Computed values

When trigonal Ge2Ga2S5 (No. 164) is calculated with DFT-LDA (remark: without LO-TO splitting), the highest optical phonon frequency at Γ is 325 cm^-1.
When a 2D form of ordered PtS0.5Se1.5 (+2% biaxial strain in its plane) is calculated with DFT (PBEsol), the strain energy is 9.027 meV per atom and the average in-plane stress σ_2D (+ tensile, − compressive) is 1.869 N/m.
When cubic strontium titanate is calculated with DFT (PBEsol), the atomic volume is 11.8 A^3/atom. As measured, it has a volume of 11.91 Å³/atom (diffraction).
We ran r2SCAN meta-GGA on trigonal ordered InP0.25As0.25Sb0.5 (No. 156) (-0.75% biaxial strain in the (0001) plane) and found that its theoretical band-gap energy is 0.00 eV.
We ran GLLB-SC on orthorhombic tridymite (silica) (No. 20) (-2.4% uniaxial strain along [100]) and found that its theoretical band-gap energy is 9.87 eV. Experimentally, unstrained SiO2 (quartz, P3121) has a band gap of 9.0 eV (approximate).
When a sheet of WSe2 is calculated with revPBE, the mean in-plane stiffness (2D Young's modulus) is 111.9 N/m.
We ran PBE+D2 on Ni2GeSi (Pmm2) (+2% uniaxial strain along [100]) and found that its theoretical band-gap energy is 0.00 eV.
We ran DFT (PBEsol) on cubic CoNi3Si8 (No. 221) (+1.6% biaxial strain in the (110) plane) and found that its ρ_calc is 4.868 g/cm^3, its mean distance to the closest neighbouring atom is 2.319 Å, its minimum first-shell coordination distance d_min of Co is 2.306 Å, its longest Co–X distance (X = first-shell neighbor) is 2.328 Å and its lattice strain perpendicular to the (110) planes is -1.117 %.
When orthorhombic ordered Si0.25Sn0.25Ge0.5O2 (No. 65) is calculated with DFT (PBEsol), the ρ_calc is 6.010 g/cm^3, the mean distance to the closest neighbouring atom is 1.861 Å, the unit cell dimension a is 6.235 Å, the cell parameter along the b axis is 6.347 Å, the c-axis lattice parameter is 5.866 Å and the mean bond length between the Si site and its 6 nearest neighbours is 1.815 Å.
We ran MS2 on tetragonal ordered Ba0.5Ca0.5TiO3 (No. 99) (+3% biaxial strain in the (001) plane) (remark: doubtful) and found that its electron effective mass is 0.68 mₑ.
When MgHf2O5 (Cmcm) (at 2.5 GPa) is calculated with MACE-MPA-0 (machine-learned potential), the atomic volume is 13.3 A^3/atom.
When trigonal InAl5As6 (No. 156) (+1.2% shear strain between [1-100] and [11-20]) is calculated with DFT (PBEsol) (remark: doubtful), the average high-frequency dielectric constant is 10.34 and the long-wavelength refractive index n_∞ averaged over polarisation directions is 3.215.
When L10 PdZn (P4/mmm) is calculated with r2SCAN meta-GGA, the atomic volume is 14.0 A^3/atom. Experimentally, it has a volume of 14.06 Å³/atom (diffraction).
We ran DFT (PBE) on orthorhombic NbVTi2Si4 (No. 47) and found that its DOS near E_F (about ±0.2 eV) is 0.578 states/eV per atom.
When InGaAlP3 (Imm2) is calculated with GFN1-xTB (tight binding) (remark: without LO-TO splitting), the highest optical phonon frequency at Γ is 379 cm^-1.
We ran PBE+D3(BJ) on trigonal ordered InSe0.75S0.25 (No. 164) (P-3m1 order with 17% unlike pairs) and found that its atomic volume is 28.4 A^3/atom.
We ran r2SCAN meta-GGA on orthorhombic TiV2NbO8 (No. 65) (+1.2% biaxial strain in the (100) plane) and found that its total magnetic moment per atom is 0.25 Bohr magnetons per atom.
When tetragonal CdTeMoO6 (No. 113) is calculated with rev-vdW-DF2, the atomic volume is 14.1 A^3/atom. Measurements on CdTeMoO6 (P-421m) find a volume of 14.07 Å³/atom (293 K, diffraction).
When Ga3AlO6 (Cm) (-1% uniaxial strain along [010]) is calculated with PET-OMat-S+D3(BJ) (machine-learned potential), the strain energy is 0.953 meV per atom and the σ (uniaxial, tension positive) is -2.935 GPa.
We ran HSE06 hybrid DFT on rhombohedral MgBi2TiO6 (No. 148) (+1.5% biaxial strain in the (0001) plane, other dimensions held) and found that its theoretical band-gap energy is 3.76 eV.
When trigonal PbSbAsO6 (No. 149) (+2% biaxial strain in the (0001) plane) is calculated with GW (G0W0@PBE), the theoretical band-gap energy is 3.19 eV.
We ran SCAN on tetragonal Cu2ZnHfSe4 (No. 121) (remark: doubtful: it includes the strain energy of another functional's geometry) and found that its formation energy from the elements is -0.69 eV/atom.
When ZrMn2 Laves phase is calculated with DFT (PBEsol), the formation energy from the elements is -0.23 eV/atom. In experiments on it, the formation enthalpy is -74.1 kJ/mol (powder, high-temperature direct synthesis calorimetry).
We ran rev-vdW-DF2 on monoclinic Sn2SiS4 (No. 14) (+1.5% uniaxial strain along [010]) and found that its longest Sn–X distance (X = first-shell neighbor) is 2.839 Å and its mean strain normal to the load axis is -0.429 %.
We ran PET-MAD-S 1.6 (machine-learned potential) on tetragonal W2V3C5 (No. 119) and found that its formation energy from the elements is 0.14 eV/atom.
When orthorhombic ordered In0.5Al0.5As0.5Sb0.5 (No. 25) is calculated with PET-OMat-S (machine-learned potential), the lowest optical phonon frequency at Γ (imaginary shown as negative) is 58.61 cm^-1.
When monoclinic ordered Ge0.75Si0.25 (No. 8) (+2.25% shear strain between [001] and [010]) is calculated with Tersoff (force field), the strain energy is 2.350 meV per atom and the shear component of the stress tensor is 1.528 GPa.
When LiInO2 (P4/mmm) (at 15 GPa) is calculated with rev-vdW-DF2, the lowest optical phonon frequency at Γ (imaginary shown as negative) is -391.4 cm^-1.
We ran PBE+U on monoclinic Sr2Mn3O5 (No. 12) and found that its formation energy from the elements is -2.35 eV/atom.
We ran optB88-vdW on orthorhombic tungsten trisulfide (No. 74) and found that its DOS near E_F (about ±0.2 eV) is 0.549 states/eV per atom.
When orthorhombic TiIrO4 (No. 65) (+1.8% shear strain between [010] and [100]) is calculated with PW91, the theoretical band-gap energy is 0.00 eV.
When ZrNbN2 (P4/mmm) (-2% uniaxial strain along [110]) is calculated with DFT (PBE), the unit cell dimension a is 3.160 Å, the c-axis lattice parameter is 4.527 Å, the ρ_calc is 7.793 g/cm^3, the mean distance to the closest neighbouring atom is 2.209 Å, the minimum first-shell coordination distance d_min of Zr is 2.209 Å and the longest Zr–X distance (X = first-shell neighbor) is 2.263 Å.